Calculated properties

Calculations on a sheet of In2GaSe3 (-1% uniaxial strain along a shortest lattice vector) with GGA-PBEsol yield an electron effective mass m* of 0.17 m_0. In the lab, SiC (phase not stated) shows a bulk modulus of 214 GPa (ceramic, armour-grade tile, density 3.155 g/cm3, ultrasonic). With non-SCC DFTB (tight binding), we obtain for silicon carbide in P6̄m2 (remark: doubtful: the cell is unstable against strain in DFT) an incompressibility of 480 GPa. Calculations on Hf₂S₃Se₃Ti in P3m1 with rev-vdW-DF2 (remark: doubtful: the gap is so narrow that the bands may be crossed or inverted) yield a calculated bandgap energy of 0.09 eV. With GGA-PBEsol, we obtain for Cu₄Ni₃ in I4/mmm an average volume per atom of 10.9 Å3/atom. With GGA-PBEsol, we obtain for MgO₄Zn₃ in P3m1 (ε_[0001] = +1%, uniaxial) a length of lattice vector a of 3.241 Å, a c-axis lattice parameter of 10.47 Å, a theoretical density of 4.960 g/cm³, an average nearest-neighbor distance of 1.975 Å, a minimum distance from O to its nearest neighbors of 1.963 Å and a longest O–neighbour distance in the first coordination sphere of 1.988 Å. With PBE+D3(BJ), we obtain for Pt₃S₆Se₂Ti in P3m1 (-2.4% biaxial strain parallel to (0001)) a length of lattice vector a of 3.494 Å, a c-axis lattice parameter of 20.84 Å, a theoretical density of 7.412 g/cm³, an average nearest-neighbor distance of 2.412 Å, a minimum distance from Se to its nearest neighbors of 2.470 Å and a longest Se–neighbour distance in the first coordination sphere of 2.473 Å. With GGA-PBE, we obtain for LiPt₃ in Pm3̄m (remark: doubtful) an avg. Fermi velocity v_F of 5.176 10⁵ m/s. With GGA-PBEsol, we obtain for MnVZn₆ in P4/mmm (-1.6% biaxial strain parallel to (001)) (remark: doubtful) an average volume per atom of 12.9 Å3/atom. Calculations on Ba₂H₆Zn in I4/mmm with WC yield a m_h* (harmonic average over directions) of 0.289 m_0. When Fe2Ti (P63/mmc) is measured, the ordered moment is 1.4 μB (for Fe, the largest, on the 6h site, at 4 K). Calculations on C14 Laves phase Fe₂Ti with GGA-PBE (remark: doubtful) yield a DOS near E_F (about ±0.4 eV) of 1.089 states/eV per atom, a spin polarization ratio near the Fermi energy of -7.64 % and a highest spin moment of any atom of 1.660 μ_B. Calculations on CuHf₂Ni in Amm2 (-1% biaxial strain parallel to (001)) with GGA-PBEsol (remark: doubtful) yield a mean in-plane stress σ_∥ (positive = tensile) of -2.318 GPa. Calculations on AlInSe₃ in Cm with optB88-vdW yield a calculated bandgap energy of 0.41 eV. Calculations on NbW3CN3 in P3m1 with PET-OMat-S (machine-learned potential) yield an average volume per atom of 10.6 Å3/atom. Calculations on Ta4MoWCo2 in P4/mmm (+2.25% biaxial strain in the (110) plane) with WC yield a DOS near E_F (about ±0.2 eV) of 0.636 states/eV per atom, a spin polarization ratio near the Fermi energy of 48.39 % and a highest spin moment of any atom of 1.106 μ_B. Experiment gives BiFeO3 (R3c) an ordered moment of 3.75 μB (R3c, for Fe). Calculations on R-phase bismuth ferrite with WC yield a highest spin moment of any atom of 3.642 μ_B. As measured, CrSe2 (1H (trigonal prismatic) monolayer, P63/mmc) has a band gap of 0.75 eV (monolayer, film, nanostructure, scanning tunneling spectroscopy). Calculations on 2H-chromium diselenide (+2% biaxial strain parallel to (0001)) with GW (G0W0 from PBE) yield a calculated bandgap energy of 0.66 eV. Calculations on BiCsMn in P4/nmm with r²SCAN yield an average volume per atom of 36.6 Å3/atom. Calculations on PbSi₉ in R3m (at a pressure of 2 GPa) with GFN1-xTB (tight binding) yield a calculated bandgap energy of 0.00 eV. Calculations on cubic perovskite NbO₃Sr with SevenNet-l3i5 (machine-learned potential) yield an incompressibility of 169 GPa. With DFT-LDA, we obtain for selenium in C2/m (at a pressure of 4.5 GPa) (remark: doubtful) a DOS near E_F (about ±0.2 eV) of 0.196 states/eV per atom. With rev-vdW-DF2, we obtain for Pb₃S₄Sn in Pm a calculated bandgap energy of 0.00 eV. With PET-OMat-S (machine-learned potential), we obtain for anti-Ruddlesden-Popper Sr4Sb2O in I4/mmm an average volume per atom of 31.2 Å3/atom. With optB88-vdW, we obtain for MgAl2SiO6 in P-3m1 a calculated bandgap energy of 1.37 eV. Experimentally, MgF2 (P42/mnm) has a volume of 10.73 Å³/atom (diffraction). With CHGNet 0.3.0 (machine-learned potential), we obtain for rutile magnesium fluoride in P4₂/mnm an average volume per atom of 11.3 Å3/atom.